Computed values

formula; space group; system; theory; remark; result; measured
W3Tc; Pm-3n; -; MACE-MPA-0 (machine-learned potential); without LO-TO splitting; top optical phonon 209 cm⁻¹; -
TaNb5N6; P-62m; -1.6% biaxial strain parallel to (0001); LDA; -; "density of states within about 0.4 eV of the Fermi level 0.188 states/eV per atom; energy relative to the unstrained cell 13.39 meV/atom; mean in-plane stress, positive in tension -12.93 GPa"; -
NbW2MoS8; Pmm2; +1% biaxial strain parallel to (010); PBE+D3(BJ); -; volume 17.9 Å³ per atom; -
Ge2Y2Te5; P-3m1; +1.5% biaxial strain in the (0001) plane, other dimensions held; rVV10; -; theoretical smallest direct gap 0.825 eV; -
Li4ZrCO6; C2; at 16 GPa; r²SCAN; -; "lattice constant b 5.379 Å; lattice constant c 5.360 Å; density 3.495 g/cm³; mean distance to the nearest neighbour 1.637 Å; mean distance from the Zr site to its 3 nearest neighbours 1.921 Å"; -
Mn3Ni3Sn2; Pm; -2.4% uniaxial strain along [100]; PBE; -; "density of states within about 0.2 eV of the Fermi level 0.748 states/eV per atom; spin polarisation near the Fermi level -3.58 %; largest spin moment on one atom 3.276 μB; energy relative to the unstrained cell 3.870 meV/atom; uniaxial stress, positive in tension -3.713 GPa"; -
rutile niobium(IV) oxide; -; -; vdW-DF-cx; -; density of states within about 0.2 eV of the Fermi level 0.504 states/eV per atom; -
Mn2PtPd; Pmmm; -; PBE; not the ground state; "density of states within about 0.2 eV of the Fermi level 0.394 states/eV per atom; spin polarisation near the Fermi level -30.69 %; largest spin moment on one atom 3.916 μB"; Mn2PtPd (L1_0 (CuAu-I type), Pt/Pd disordered, P4/mmm): ordered moment = 4.093 μB (for Mn, 296 K, neutron powder diffraction)